LiBi₂SbO₆ (space group No. 146) was studied in DFT-PBEsol, where its average volume per atom equals 13.2 Å³ per atom. ScO(OH) (space group No. 31) was studied in DFT-r2SCAN, where its average volume per atom equals 9.5 Å³ per atom. LiRh₄AlGe₂ (space group No. 123) was studied in DFT-r2SCAN, where its average volume per atom equals 13.1 Å³ per atom. Measurements on LiBeN (P21/c) find a volume of 8.58 Å³/atom (diffraction). Within DFT-r2SCAN, LiBeN (space group No. 14) is found to have an average volume per atom of 8.2 Å³ per atom. Within r2SCAN+rVV10, Rb2CdCl2F2 (space group I4/mmm) is found to have an average volume per atom of 23.1 Å³ per atom. Sr₂Ag (space group No. 139) was studied in vdW-DF-cx, where its average volume per atom equals 35.8 Å³ per atom. Within r2SCAN+rVV10, AsTeCl (space group No. 12) is found to have an average volume per atom of 26.8 Å³ per atom. TaNb₂ (space group No. 139) was studied in DFT-r2SCAN, where its average volume per atom equals 18.0 Å³ per atom. Measurements on Ca2CdAs2 (Cmc21) find a volume of 25.44 Å³/atom (296 K, diffraction). Ca2CdAs2 (space group Cmc21) was studied in r2SCAN+rVV10, where its average volume per atom equals 25.1 Å³ per atom. RbCuS (space group Cmcm) was studied in r2SCAN+rVV10, where its average volume per atom equals 26.8 Å³ per atom. InGaN₂ (space group No. 33) was studied in DFT (LDA), where its average volume per atom equals 12.9 Å³ per atom. In experiments on Ca3SbN (Pm-3m), the volume is 22.87 Å³/atom (diffraction). Within DFT-r2SCAN, Ca₃SbN (space group No. 194) is found to have an average volume per atom of 23.1 Å³ per atom. Experimentally, ZnCl2 (P21/c) has a volume of 25.10 Å³/atom (diffraction). orthorhombic ZnCl₂ was studied in DFT-r2SCAN, where its average volume per atom equals 25.8 Å³ per atom. Within DFT-HSE06, Li5Al3Si2P2 (space group P-4m2) is found to have an average volume per atom of 16.6 Å³ per atom. In the lab, LiCoF4 (P21/c) shows a volume of 10.61 Å³/atom (diffraction). Within DFT-PBEsol, LiCoF4 (space group Cmmm) is found to have an average volume per atom of 10.2 Å³ per atom. Cs₂(NO₃)Cl (space group No. 8) was studied in DFT-r2SCAN, where its average volume per atom equals 23.9 Å³ per atom. Within DFT-HSE06, CaAg2O4 (space group I41/a) is found to have an average volume per atom of 12.7 Å³ per atom. Measurements on HoCuS2 (Pnma) find a volume of 20.76 Å³/atom (diffraction). Within r2SCAN+rVV10, HoCuS2 (space group Pnma) is found to have an average volume per atom of 20.1 Å³ per atom. TlTe3 (space group Cmcm) was studied in r2SCAN+rVV10, where its average volume per atom equals 35.6 Å³ per atom. Measurements on AuI (P42/ncm) find a volume of 32.48 Å³/atom (diffraction). AuI (space group No. 138) was studied in r2SCAN+D4, where its average volume per atom equals 32.8 Å³ per atom. Within DFT-r2SCAN, Nd₂Os₃B₅ (space group No. 5) is found to have an average volume per atom of 14.0 Å³ per atom. Within DFT-HSE06, PbTa2O6 (space group P-31m) is found to have an average volume per atom of 14.6 Å³ per atom. In experiments on K2Pt(CN)4 (Pccn), the volume is 19.88 Å³/atom (diffraction). Within DFT-HSE06, K₂Pt(CN)₄ (space group No. 14) is found to have an average volume per atom of 21.3 Å³ per atom. Within DFT-r2SCAN, Mn2Fe3B4 (space group Immm) is found to have an average volume per atom of 9.0 Å³ per atom. Within r2SCAN+rVV10, KMn₄SbSe₃ (space group No. 107) is found to have an average volume per atom of 24.5 Å³ per atom. rhombohedral double perovskite Ba₂BiTaO₆ was studied in DFT-r2SCAN, where its average volume per atom equals 15.8 Å³ per atom. Within DFT-r2SCAN, ThSiS (space group No. 129) is found to have an average volume per atom of 22.1 Å³ per atom. Within rev-vdW-DF2, Rb₂PtBr₄ (space group No. 123) is found to have an average volume per atom of 36.2 Å³ per atom. SiCH₂Br₂ (space group No. 20) was studied in r2SCAN+rVV10, where its average volume per atom equals 19.1 Å³ per atom. As measured, NbCl4 (C2/m) has a volume of 24.57 Å³/atom (diffraction). Within r2SCAN+rVV10, NbCl4 (space group C2/m) is found to have an average volume per atom of 24.3 Å³ per atom. Cs₂Ge₂IBr₅ (space group No. 6) was studied in r2SCAN+rVV10, where its average volume per atom equals 36.2 Å³ per atom. In the lab, HBO2 (P21/c) shows a volume of 8.88 Å³/atom (diffraction). Within DFT-PBEsol, HBO₂ (space group No. 4) is found to have an average volume per atom of 6.8 Å³ per atom.